Simulation summary

* MoP (molybdenum phosphide) in I4_1md, No. 109: PET-OMAD-S (machine-learned potential) B0 220 GPa [experimental value: MoP (WC-type hexagonal, P-6m2): bulk modulus 213 GPa (powder, 300 K, high-pressure synchrotron XRD)]